DFT results

CdAu2Y (Fm-3m) (cell parameters taken from YAu2In) was studied in MS2, where its density of states within about 0.2 eV of the Fermi energy equals 0.510 states/eV per atom and its average electron speed at the Fermi level equals 7.578 10⁵ m/s.
Within DFT (PBEsol), TiCrCN (P4/mmm) (uniaxial [100] strain of -2%) (remark: not the ground state) is found to have a density of states within about 0.2 eV of the Fermi energy of 0.661 states/eV per atom, an average electron speed at the Fermi level of 3.241 10⁵ m/s, a spin polarisation near the Fermi level of 47.63 % and a largest local magnetic moment (spin contribution) of 1.573 μ_B.
Within DFT (PBE), ordered Ga0.5Al0.5Sb (Cm) (under biaxial strain of -2% in the (001) plane) is found to have a density of states within about 0.2 eV of the Fermi energy of 0.405 states/eV per atom, an energy relative to the unstrained structure of 6.837 meV per atom and a mean biaxial stress (tension positive) of -2.304 GPa.
In the lab, unstrained FeB (Pnma) shows an ordered moment of 1.1 μB (for Fe, 4 K, magnetisation). Within revPBE, beta-FeB (under biaxial strain of -1% in the (001) plane) is found to have a density of states within about 0.2 eV of the Fermi energy of 0.800 states/eV per atom, a spin polarisation near the Fermi level of -63.22 % and a largest local magnetic moment (spin contribution) of 1.263 μ_B.